Computed values

AgCu3 (P4/nmm), (101) surface, 8.0 Å slab by DFT-LDA → DOS within ~0.2 eV of EF 0.327 states/eV per atom
VTaC2 (C2/m), (100) surface, 19.4 Å film by TM → DOS within ~0.2 eV of EF 0.414 states/eV per atom
MnSnSe4 (P2/m), sheet, 3-layer by rVV10 → DOS within ~0.2 eV of EF 0.313 states/eV per atom, spin polarisation near the Fermi level 6.07 %, maximum local spin moment 2.944 μ_B
Ge3Si2C (I-4m2) by r²SCAN+D3(BJ) → DOS within ~0.2 eV of EF 0.023 states/eV per atom
Mg3Sc3Pd2Au (P-62m), (10-10) surface, 18.7 Å slab by r2SCAN meta-GGA → DOS within ~0.2 eV of EF 0.794 states/eV per atom
CaCo2As2 (I4/mmm) by GGA-PBEsol → DOS within ~0.2 eV of EF 0.568 states/eV per atom, spin polarisation near the Fermi level 24.07 %, maximum local spin moment 0.598 μ_B; vs measured: ordered moment 0.37 μB (for Co, 10 K, saturation magnetisation)
Ru4Ni3 (C2/m) by MVS → DOS within ~0.2 eV of EF 1.110 states/eV per atom
kotulskite (palladium monotelluride) (P63/mmc), (10-10) surface, 7.2 Å slab by GGA-PBEsol (remark: doubtful) → DOS within ~0.2 eV of EF 0.528 states/eV per atom